First-principles data

DFT (PBEsol) run on B1 Ga1 P2(11-20) surface [P3m1, no. 156], slab thickness = 3.5 Å finished: mean distance to the nearest neighbour = 1.972 Å, distance between the film's outermost nuclei = 2.440 Å, shortest distance between two atoms = 1.862 Å
r2SCAN+rVV10 run on magnesium metasilicate(11-20) surface [R3c, no. 161], slab thickness = 7.3 Å finished: calculated band gap = 4.29 eV; vs measured: bulk MgSiO3 (enstatite, Pbca): band gap 8.8 eV (300 K, normal-incidence specular reflectance)
DFT (PBE) run on Ge1 Mo1 Si1(010) surface [Cmmm, no. 65], slab thickness = 16.2 Å finished: work function = 4.32 eV
vdW-DF-cx run on fcc cobalt metal(001) surface, slab thickness = 3.5 Å finished: net moment = 1.77 μB/atom
DFT (PBE) run on B2 Co1 Fe1(010) surface [Amm2, no. 38], slab thickness = 5.7 Å finished: mean distance to the nearest neighbour = 1.919 Å, distance between the film's outermost nuclei = 4.231 Å, shortest distance between two atoms = 1.771 Å
DFT (PBE) run on Mo2 Nb2 W1(110) surface [C2/m, no. 12], slab thickness = 4.2 Å finished: work function = 4.23 eV
DFT (r2SCAN) run on Au1 Cu1 Ni4 Sn2 [R-3m, no. 166], aluminum dopant on a tin site, on 1 of 8 sublattice sites finished: lattice constant a = 4.218 Å, lattice constant c = 21.05 Å, mean distance from the doped site to its 14 nearest neighbours = 2.727 Å, change in volume per atom = -1.374 %
DFT (r2SCAN) run on Ag2CO3 [P21/m] finished: volume = 12.5 Å³/atom; vs measured: volume 12.57 Å³/atom (diffraction)